Formula & Symmetry & Case & Functional & Remark & Result & experiment \\
\hline
Fe3As & P6_3/mmc & (0001) surface, 8.4 Å film & hybrid DFT (HSE06) & - & net spin moment 2.30 μ_B/atom & - \\
ScIn7N8 & C2/m & neutral Li interstitial, 32-atom cell, from the pure elements & r2SCAN+D3(BJ)-ATM & - & formation energy 2.65 eV & - \\
In3Ga3P5As & Pm & Si atom occupying a Ga lattice site (site 1 of 3), 1 in 6 & hybrid DFT (HSE06) & doubtful: it includes the strain energy of another functional's geometry & ΔE_sub 1.76 eV & - \\
Ca & - & (0001) slab, about 13 Å thick, with La for the outermost Ca & hybrid DFT (HSE06) & - & DOS within ~0.2 eV of EF 1.749 states/eV per atom & - \\
La2Au3AgSi4 & P-4m2 & neutral missing Si atom (site 2 of 3), 30-atom cell, from the pure elements & DFT (r2SCAN) & - & formation energy -0.01 eV & - \\
Ba2Pt6GaGe & R-3m & Rb atom occupying a Ba lattice site, 1 in 6 & DFT (PBEsol) & - & DOS within ~0.4 eV of EF 0.361 states/eV per atom & - \\
CdHg3ZnSe5 & Imm2 & (100) surface, 8.5 Å film & hybrid DFT (HSE06) & - & calculated VBM–CBM gap 1.58 eV & - \\
NaCl-type NpSb & - & - & PBEsol+D3(BJ)-ATM & - & net spin moment 1.96 μ_B/atom & - \\
CdZnSe2 & R3m & (11-20) surface, 8.3 Å film & DFT (PBEsol) & - & calculated min. direct gap 1.541 eV & bulk CdZnSe2 (alloy, F-43m): band gap = 2.1 eV (experimental value quoted from Adachi's 2009 compilation) \\
Ba3Ta2CrO9 & P-3m1 & - & r2SCAN+rVV10 & - & DOS within ~0.4 eV of EF 0.136 states/eV per atom; spin polarization ratio near the Fermi energy -70.00 %; max. atomic spin moment ms 2.306 μ_B & - \\
CsLi3Ta3NbS12 & R-3 & - & DFT (r2SCAN) & doubtful & electron effective mass 0.13 mₑ & - \\
Nb4AgAu3In4 & Imm2 & - & PET-OMat-S (machine-learned potential) & - & Hill shear modulus 40.99 GPa; Young's modulus (Voigt–Reuss–Hill average) 109.5 GPa; maximum zone-centre phonon frequency ω_max of the modelled cell 189.2 1/cm; NbAuIn–NbAgIn mixing energy (P63/mmc endmembers as reference) -0.660 meV atom⁻¹; Poisson's ratio (Voigt–Reuss–Hill average) 0.335; isotropic aggregate VP 3.878 km/s & - \\
Ti3Nb3Ge2Si & P31m & neutral Ti vacancy, 27-atom cell & MS-B86bl & - & DOS within ~0.4 eV of EF 0.457 states/eV per atom & - \\
Sc5GeS4 & I4/m & - & PET-OMat-S (machine-learned potential) & - & Hill shear modulus 53.56 GPa; Young's modulus (Voigt–Reuss–Hill average) 135.0 GPa; C11 191.3 GPa; C12 53.77 GPa; C13 35.49 GPa; C33 214.5 GPa & - \\
Cu2Sb-type MnAlGe & P4/nmm & Fe atom occupying an Al lattice site, 1 in 8 & DFT (r2SCAN) & - & ΔE_sub 0.86 eV & - \\
Cs2ScAgF6 & Fm-3m & neutral missing Ag atom, 40-atom cell, from the pure elements & DFT (r2SCAN) & - & formation energy 1.70 eV & - \\